Calculated properties

* CoZr2Si2 (space group C2/m): r²SCAN largest atomic moment 0.92 μB, magnetisation 0.00 T, size of the spin polarisation at Fermi level 0.00 %, lead of parallel spins over the best other order -11 meV per magnetic atom
* hexagonal GaMn3: r²SCAN shear modulus 61 GPa, Young's modulus 148 GPa
* rock-salt thallium iodide: r²SCAN relative energy of the zinc-blende form 147 meV per atom
* cubic ceria: r²SCAN net magnetic moment 0.00 μB per atom
* CdMg4S5 (space group R3m): HSE06 calculated least direct gap 3.35 eV, density 2.64 g/cm³, energy above competing phases 22 meV/atom
* AlSiS (space group R-3m): r2SCAN+rVV10 net magnetic moment 0.00 μB per atom
* HgMgS2 (space group Pmn2_1): r2SCAN+rVV10 formation energy -0.92 eV per atom
* Ba3Sb2O6 (space group P-1): diffusion Monte Carlo on cohesion (with LDA's fixed nodes, against r2SCAN) correction by diffusion Monte Carlo to the cohesive energy -0.11 eV per atom
* neodymium scandate (space group Pnma), (120) surface: r²SCAN surface energy 1.61 J/m²
* tellurium disulfide (space group R-3m): the RPA on formation and cohesion (on r2SCAN's orbitals) cohesive energy by the RPA 2.41 eV per atom, formation energy by the RPA 0.15 eV per atom
* Mn2Co3Al (space group Cmmm): r²SCAN formation energy -0.27 eV per atom
* rhombohedral Al4C3 (space group R-3m): AFQMC on cohesion (against r2SCAN) correction by AFQMC to the cohesive energy -0.03 eV per atom
* lutetium niobate (space group P4/mmm): r²SCAN net magnetic moment 0.00 μB per atom
* cubic perovskite thallium magnesium fluoride: HSE06 calculated band gap 5.24 eV
* Zn4SeS3 (space group R3m): r²SCAN shear modulus 34 GPa, Young's modulus 89 GPa
* C6H3N2SBr (space group P-1): r2SCAN+rVV10 net magnetic moment 0.00 μB per atom
* Al5FeMn4 (space group P4/mmm): r²SCAN shear modulus 73 GPa, Young's modulus 178 GPa
* Cd3CaO4 (space group Cmmm), (201) surface: r²SCAN surface energy 0.76 J/m²
* Pt2CuCa7O12 (space group C2): r2SCAN+rVV10 (remark: the magnetic order is undecided) largest atomic moment 0.63 μB, magnetisation 0.04 T, lead of parallel spins over the best other order -1 meV per magnetic atom
* Pt5Fe (space group Cmmm), (010) surface: r²SCAN work function 5.36 eV
* WLi3O4 (space group P2/c): r²SCAN (remark: the magnetic order is undecided) net magnetic moment 0.00 μB per atom
* Ca4K2Si8O21 (space group P-1): r²SCAN bulk modulus 72 GPa
* Cd2AgLi6 (space group R-3m): derived from VASP (r2SCAN) and from the RPA on formation and cohesion (on r2SCAN's orbitals) disagreement between the RPA's formation energy and the functional's 0.039 eV per atom
* TiSnB2O6 (space group R-3): HSE06 calculated band gap 3.17 eV
* SnHgCuAgTe4 (space group I-4): r2SCAN+rVV10 bulk modulus 48 GPa
* TiZr3O8 (space group I-42m): DD-r2SCANH with spin-orbit coupling excess of the least direct gap over the band gap by DD-r2SCANH 0.10 eV
* NaOCN (space group R3m): a fit to the RPA's screening (on r2SCAN's bands) inverse range of the screening 1.36 Å⁻¹
* AgAlO2 (space group P63/mmc): HSE06 calculated band gap 2.85 eV [experiment: AgAlO2 (Pna21): optical gap 2.8 eV (give or take 0.1, at an unstated temperature, by diffuse reflectance, on a powder)]
* Ir3Si2 (space group P-6m2): r²SCAN calculated band gap 0.00 eV
* NaCl-type lutetium monotelluride: r²SCAN formation energy -1.23 eV per atom
* Sb3O4F (space group P2_1/c): r²SCAN bulk modulus 24 GPa
* CaCuO2 (space group P4/mmm), (201) surface: r²SCAN surface energy 1.27 J/m²